According to SevenNet-0 (machine-learned potential), B2 CoTi has a longitudinal speed of sound in a polycrystal of 5.638 km/s, a transverse speed of sound in a polycrystal of 2.189 km/s and an elastic Debye temperature of 312.5 K. As measured, it has a Debye temperature of 400 K (from elastic constants, quoted from Siethoff).

At the HSE06 hybrid DFT level, orthorhombic CaVO3 (Pnma) shows a formation energy of -2.8 eV per atom.

According to PBEsol+D3(BJ), SiCl₄ (silicon(IV) chloride) (I4̄3m) (1 GPa) has a calculated band gap of 5.9 eV.

At the HSE06 hybrid DFT level, Pb₃Te₄Zn (R3̄m) (cell parameters taken from Pb₃CdTe₄) shows a calculated band gap of 0.4 eV.

At the DFT (PBEsol) level, NaCl-type lanthanum monosulphide (cell parameters taken from ThS) (remark: doubtful) shows a mean Fermi velocity of 7.652 10⁵ m/s.

According to DFT (PBEsol), rock-salt columbium carbide (remark: without LO-TO splitting) has a highest zone-center phonon of 544 cm⁻¹. Measurements on it find a zone-centre TO phonon of 17 THz (zone-centre optical mode, TO and LO not distinguished).

At the PET-OMat-S (machine-learned potential) level, HfMo₂Si₄Zr₃ (Cm) shows a shear modulus (Hill average) of 108.2 GPa, a Young's modulus (Hill average) of 264.3 GPa, a highest zone-centre vibration of the computed cell of 439.8 cm⁻¹, an energy relative to the Amm2 order of 0.014 meV/atom, a Poisson's ratio (Hill average) of 0.221 and a longitudinal speed of sound in a polycrystal of 6.410 km/s.

According to DFT (PBEsol), Ba₄BiBrTe₂ (I4/mmm) has a shear modulus (Hill average) of 16.02 GPa, a Young's modulus (Hill average) of 40.43 GPa, an elastic constant C11 of 74.05 GPa, an elastic constant C12 of 7.50 GPa and an elastic constant C13 of 7.56 GPa.

At the PET-OMat-S (machine-learned potential) level, CuIn₄Pd₅ (P4/mmm) shows a formation energy of -0.4 eV per atom.

At the LAK level, RuPd2NiSi4 (Pm) shows a calculated band gap of 0.0 eV.

According to HSE12s, Al₅AsGaP₅ (Pmm2) (applied [001]–[010] shear of +2.25%) has a calculated smallest direct gap of 2.085 eV and a hole mass (harmonic mean over directions) of 0.331 m_e.

According to QSGW, F₆GaTl (R3̄) (+3% biaxial strain parallel to (0001)) has a calculated smallest direct gap of 8.241 eV.